Simulation summary

Crystal & Symmetry & System & Theory & Result & measured \\
\hline
Hf3Se5Te & - & ultrathin sheet, -2.4% biaxial strain in its plane & PBE & mean distance to the nearest neighbour 2.681 Å; height between the outermost atoms 3.548 Å; shortest distance from Hf to its first shell of neighbours 2.647 Å; longest distance from Hf to its first shell of neighbours 2.900 Å & - \\
rutile GeO2 & P42/mnm & +2% biaxial strain in the (100) plane & HSE06 & calculated smallest direct gap 3.298 eV & unstrained GeO2 (rutile, P42/mnm): band gap = 4.68 eV (10 K, optical absorption) \\